layered hexagonal AlN doped with 16.7 cat% Lu, held flat, film constrained in plane to the (0001) net of the wurtzite phase, equibiaxial strain -1%, alloy modeled by one Al40Lu8N48 SQS / r2SCAN (remark: not checked against measurements) / lattice parameter a: 3.179 Å / unit-cell parameter c: 4.657 Å
zinc- and zirconium-codoped wurtzite AlN, with 16.7% and 16.7% of cation sites occupied, respectively, (0001)-oriented film at +3% biaxial strain, single Al32Zn8Zr8N48 special quasirandom structure / r2SCAN (remark: not checked against measurements) / lattice parameter a: 3.322 Å / unit-cell parameter c: 4.925 Å
polar orthorhombic (Pca21) Hf0.5Zr0.5O2 with Er on 12.5% of the cation sites and compensating vacancies on 3.12% of the O sites, stress-free, one quasi-random Hf14Zr14Er4O62 cell / PBEsol (remark: not checked against measurements) / lattice parameter a: 5.244 Å / unit-cell dimension along the b axis: 5.070 Å / unit-cell parameter c: 5.114 Å
B3-type Al0.75Sc0.25N with B at 2.08% cation-site occupancy, zero stress, one Al35Sc12BN48 special quasirandom structure (SQS) / r2SCAN+rVV10 (remark: not checked against measurements) / lattice parameter a: 4.474 Å
polar Pca2₁ phase of ZrO2 with 6.25 cat.% Ga and 6.25 cat.% Nb, zero stress, one Zr28Ga2Nb2O64 special quasirandom structure (SQS) / LDA (remark: not checked against measurements) / lattice parameter a: 5.211 Å / unit-cell dimension along the b axis: 4.988 Å / unit-cell parameter c: 5.013 Å
rutile TiO2 with 1 Ti replaced by Al and 1 by Ta in a supercell of 8 formula units, (101) film strained to lattice-match RuO2, minimum-energy configuration among those sampled, P1 space group, ideal rutile coordinate system / r2SCAN+rVV10 (remark: not checked against measurements; for one orientation of the dopants) / lattice parameter a: 4.604 Å / length of lattice vector b: 4.466 Å / c-axis length: 2.967 Å / V_cell/Z: 30.50 Å³ / maximum absolute deviation of the lattice angles α, β, γ from 90°: 0.8 deg
polar orthorhombic (Pca21) ZrO2 with Sm on 6.25% of the cation sites and compensating vacancies on 1.56% of the O sites, zero stress, one Zr30Sm2O63 special quasirandom structure (SQS) / LDA (remark: not checked against measurements) / lattice parameter a: 5.230 Å / unit-cell dimension along the b axis: 5.037 Å / unit-cell parameter c: 5.066 Å
polar orthorhombic (Pca21) ZrO2 with Ba on 3.12% of the cation sites and compensating vacancies on 1.56% of the O sites, (001)-oriented film at 0% biaxial strain, single Zr31BaO63 special quasirandom structure / r2SCAN (remark: not checked against measurements) / lattice parameter a: 5.308 Å / unit-cell dimension along the b axis: 5.074 Å / unit-cell parameter c: 5.125 Å
Zr3Cu2Zn in Fd-3m / r2SCAN / lattice parameter a: 11.860 Å
Hf0.75Zr0.25O2 in the polar orthorhombic phase (space group Pca2_1, No. 29) with uncompensated V_O on 1.56% of O sites, zero stress, one Hf24Zr8O63 special quasirandom structure (SQS) / r2SCAN+rVV10 (remark: not checked against measurements) / lattice parameter a: 5.241 Å / unit-cell dimension along the b axis: 5.029 Å / unit-cell parameter c: 5.045 Å
Re (rhenium) in P6_3/mmc / r2SCAN / lattice parameter a: 2.759 Å / c-axis length: 4.460 Å
wurtzite Zn0.67Mg0.33O:Ti with 2.08% cation-site substitution and 2.08% of cation sites vacant for charge compensation, zero stress, one Zn30Mg16TiO48 special quasirandom structure (SQS) / HSE06 (remark: not checked against measurements) / lattice parameter a: 3.265 Å / unit-cell parameter c: 5.174 Å
Si-substituted rutile TiO2 (1 Si_Ti per 8-f.u. cell), (110) thin film, -2% in-plane biaxial strain, C2/m structure, parent rutile axes a ≤ b / r2SCAN+rVV10 (remark: not checked against measurements; for one orientation of the dopants) / lattice parameter a: 4.529 Å / length of lattice vector b: 4.529 Å / c-axis length: 2.863 Å / V_cell/Z: 29.34 Å³ / maximum absolute deviation of the lattice angles α, β, γ from 90°: 2.2 deg
AuTl2 in I4/mcm / r2SCAN / lattice parameter a: 7.357 Å / c-axis length: 5.673 Å [measured: a = 7.26, c = 5.6 Å (diffraction)]
B3-type ZnO with Be at 4.17% cation-site occupancy, zero stress, one Zn46Be2O48 special quasirandom structure (SQS) / r2SCAN (remark: not checked against measurements) / lattice parameter a: 4.519 Å
layered hexagonal Al0.67Sc0.33N doped with 8.33 cat% Ga, held flat, film constrained in plane to the (0001) net of the wurtzite phase, equibiaxial strain -3%, alloy modeled by one Al28Sc16Ga4N48 SQS / r2SCAN+rVV10 (remark: not checked against measurements) / lattice parameter a: 3.168 Å / unit-cell parameter c: 4.722 Å
calcium- and titanium-codoped wurtzite GaN, with 16.7% and 16.7% of cation sites occupied, respectively, (0001)-oriented film at 0% biaxial strain, single Ga32Ca8Ti8N48 special quasirandom structure / PBEsol (remark: not checked against measurements) / lattice parameter a: 3.300 Å / unit-cell parameter c: 5.246 Å
B3-type AlN with B at 4.17% cation-site occupancy, zero stress, one Al46B2N48 special quasirandom structure (SQS) / PBEsol (remark: not checked against measurements) / lattice parameter a: 4.346 Å
polar Pca2₁ phase of HfO2 with 12.5 cat.% Ce, (111)-oriented film at -2% biaxial strain, single Hf28Ce4O64 special quasirandom structure / LDA (remark: not checked against measurements) / lattice parameter a: 5.167 Å / unit-cell dimension along the b axis: 5.003 Å / unit-cell parameter c: 5.042 Å
wurtzite AlN with Zn on 8.33% of the cation sites and Ti on 8.33% of the cation sites, (0001) film at +2% biaxial strain, one quasi-random Al40Zn4Ti4N48 cell / r2SCAN (remark: not checked against measurements) / lattice parameter a: 3.204 Å / unit-cell parameter c: 4.924 Å
wz-AlN with a cation-site Cr concentration of 16.7%, zero stress, one Al40Cr8N48 special quasirandom structure (SQS) / PBEsol (remark: not checked against measurements) / lattice parameter a: 3.137 Å / unit-cell parameter c: 4.969 Å
polar orthorhombic (Pca21) ZrO2 with Sc on 6.25% of the cation sites and compensating vacancies on 1.56% of the O sites, (111)-oriented film at +2% biaxial strain, single Zr30Sc2O63 special quasirandom structure / PBEsol (remark: not checked against measurements) / lattice parameter a: 5.288 Å / unit-cell dimension along the b axis: 5.085 Å / unit-cell parameter c: 5.117 Å
polar orthorhombic (Pca21) Hf0.5Zr0.5O2 with Al on 6.25% of the cation sites and compensating vacancies on 1.56% of the O sites, (111)-oriented film at 0% biaxial strain, single Hf15Zr15Al2O63 special quasirandom structure / r2SCAN+rVV10 (remark: not checked against measurements) / lattice parameter a: 5.244 Å / unit-cell dimension along the b axis: 5.022 Å / unit-cell parameter c: 5.043 Å
HfO2 in the polar orthorhombic phase (space group Pca2_1, No. 29) with uncompensated V_O on 3.12% of O sites, Hf32O62 periodic cell, no epitaxial constraint, relaxed lattice / HSE06 (remark: not checked against measurements) / lattice parameter a: 5.243 Å / unit-cell dimension along the b axis: 5.032 Å / unit-cell parameter c: 5.046 Å